In7PAs6 (space group #1) by HSE06 -> calculated widest gap in the density of states around EF 0.527 eV, calculated occupied-unoccupied gap 0.527 eV
KLaO2 (space group P63/mmc), Au substituting for K, 1 in 8 by r2SCAN -> calculated widest gap in the density of states around EF 3.833 eV, calculated occupied-unoccupied gap 3.833 eV
Mg2InVO6 (space group #146), neutral vanadium vacancy (Vac_V), calculated in a cell of 40 atoms by HSE06 -> calculated widest gap in the density of states around EF 1.155 eV, calculated occupied-unoccupied gap 1.152 eV, net μ_spin per cell 5 μ_B, largest atomic spin magnetic moment 0.705 μ_B
LiInP2O7 (lithium indium diphosphate) (space group #4) by LAK -> calculated widest gap in the density of states around EF 5.106 eV, calculated occupied-unoccupied gap 5.106 eV
ordered In0.375Al0.625P0.125As0.875 (space group #160) by B3PW91 -> calculated widest gap in the density of states around EF 1.772 eV, calculated occupied-unoccupied gap 1.772 eV
double perovskite Sr2InSbO6 by rev-vdW-DF2 -> calculated widest gap in the density of states around EF 2.009 eV, calculated occupied-unoccupied gap 2.009 eV; vs experiment: band gap 4.2 eV (powder, diffuse reflectance)
AlBN2 (space group #44) by HSE06+D3(BJ) -> calculated widest gap in the density of states around EF 3.642 eV, calculated occupied-unoccupied gap 3.642 eV
Sr2AgO2Br (space group #166) by CAM-B3LYP -> calculated widest gap in the density of states around EF 7.332 eV, calculated occupied-unoccupied gap 7.332 eV
Sb2AsS2 (space group #12), Zn on the S site (Zn_S) (3-fold site), 25% Zn substitution by HSE06+D3 -> calculated widest gap in the density of states around EF 0.512 eV, calculated occupied-unoccupied gap 0.512 eV
In2GaP2As (space group #8), Sb on the P site (Sb_P) (site 2 of 4), 1-in-12 replacement by HSE06 -> calculated widest gap in the density of states around EF 1.031 eV, calculated occupied-unoccupied gap 1.031 eV
SrSc2O4 (strontium scandate) (space group #227), neutral Sc vacancy (V_Sc), calculated in a cell of 56 atoms by r2SCANh -> calculated widest gap in the density of states around EF 4.702 eV, largest atomic spin magnetic moment 0.234 μ_B
NbAsO5 (niobium oxide arsenate) (space group #85) by HSE06 -> calculated widest gap in the density of states around EF 4.839 eV, calculated occupied-unoccupied gap 4.839 eV
ScTl2BiS4 (space group #10), neutral Tl vacancy (V_Tl) (site 1 of 2), calculated in a cell of 32 atoms by PBEsol -> calculated widest gap in the density of states around EF 0.517 eV, calculated occupied-unoccupied gap 0.000 eV
Li2MgCdBi2 (space group P-4m2) by HSE06 -> calculated widest gap in the density of states around EF 0.331 eV, calculated occupied-unoccupied gap 0.331 eV
tetragonal SrTiO3 (space group I4/mcm), Ba substituting for Ti, 1 in 8 by HSE06 -> calculated widest gap in the density of states around EF 1.890 eV, calculated occupied-unoccupied gap 0.508 eV, net μ_spin per cell 2 μ_B, largest atomic spin magnetic moment 0.345 μ_B; vs experiment: undoped SrTiO3 (perovskite, I4/mcm): band gap 3.26 eV (single crystal, 3 K, optical absorption)
Na2CdPbO4 (space group #10), Al on the Pb site (Al_Pb), 1-in-4 replacement by HISS (remark: doubtful) -> calculated widest gap in the density of states around EF 1.923 eV
CBiO3, neutral C vacancy in a sheet, 40-atom cell by r2SCAN -> calculated widest gap in the density of states around EF 1.141 eV, calculated occupied-unoccupied gap 0.000 eV
scheelite-type LuVO4 (space group I41/a), Y substituting for Lu, 1 in 4 by revPBE0 -> calculated widest gap in the density of states around EF 5.165 eV, calculated occupied-unoccupied gap 5.165 eV; vs experiment: undoped LuVO4 (I41/amd): band gap 3.79 eV (normal-incidence reflectance maximum)
ordered Mg1.5Cd0.5SnO4 (space group #44), Cl on the O site (Cl_O) (next to 1 Cd, 2 Mg and 1 Sn), 1-in-16 replacement by HSE06 -> calculated widest gap in the density of states around EF 2.903 eV, calculated occupied-unoccupied gap 0.000 eV
2H-BaNiO3 (space group P63/mmc), Sc substituting for Ba, 1 in 6 by r2SCAN+rVV10 -> calculated widest gap in the density of states around EF 1.413 eV, calculated occupied-unoccupied gap 1.413 eV
Ge5Si (space group C2), neutral Cu interstitial, 48-atom cell by HSE06 -> calculated widest gap in the density of states around EF 0.981 eV, calculated occupied-unoccupied gap 0.000 eV
ordered Cd0.75Zn0.25S0.75Se0.25 (space group #38) by r2SCAN -> calculated widest gap in the density of states around EF 1.276 eV, calculated occupied-unoccupied gap 1.276 eV
wolframite-type MgWO4 (space group P2/c), Y substituting for W, 1 in 8 by r2SCAN -> calculated widest gap in the density of states around EF 2.419 eV, calculated occupied-unoccupied gap 0.569 eV; vs experiment: undoped MgWO4 (wolframite, monoclinic, P2/c): band gap 4.06 eV
ZrVO4 (space group P2/c), neutral Cu interstitial, 24-atom cell by HSE06 (remark: doubtful) -> calculated widest gap in the density of states around EF 1.500 eV
ordered LiTaSe1.5S0.5 (space group #156), P on the Se site (P_Se) (site 3 of 3), 1-in-12 replacement by PBEsol -> calculated widest gap in the density of states around EF 0.594 eV, calculated occupied-unoccupied gap 0.000 eV
In2AlPAs2 (space group P3m1), Ge substituting for As (site 3 of 4), 1 in 16 by HSE06 (remark: doubtful) -> calculated widest gap in the density of states around EF 0.729 eV
MgCu2SiS4 (space group Pmn21), Ti substituting for Si, 1 in 4 by HSE06 -> calculated widest gap in the density of states around EF 2.468 eV, calculated occupied-unoccupied gap 2.468 eV; vs experiment: undoped MgCu2SiS4 (Pmn21): band gap 3.2 eV (powder, UV/Vis/NIR diffuse reflectance)
KGeO6I (space group #149), neutral O vacancy (V_O), calculated in a cell of 27 atoms by HSE06 -> calculated widest gap in the density of states around EF 3.776 eV, calculated occupied-unoccupied gap 3.776 eV
ordered Cd0.875Zn0.125S (space group #38) by OFR2 -> calculated widest gap in the density of states around EF 1.209 eV, calculated occupied-unoccupied gap 1.209 eV
FrLiWO4 (space group #82), neutral Li vacancy (V_Li), calculated in a cell of 28 atoms by HSE12 -> calculated widest gap in the density of states around EF 5.961 eV, calculated occupied-unoccupied gap 0.000 eV, net μ_spin per cell 1 μ_B, largest atomic spin magnetic moment 0.120 μ_B
CdSnO3 (cadmium metastannate) (space group #62) by DD-RSH-CAM -> calculated widest gap in the density of states around EF 3.681 eV, calculated occupied-unoccupied gap 3.681 eV; vs experiment: optical gap 3.0 eV (at an unstated temperature)
Y3CuSnSeS6 (space group #1), two dopants in close proximity by r2SCAN -> calculated widest gap in the density of states around EF 1.812 eV, calculated occupied-unoccupied gap 1.812 eV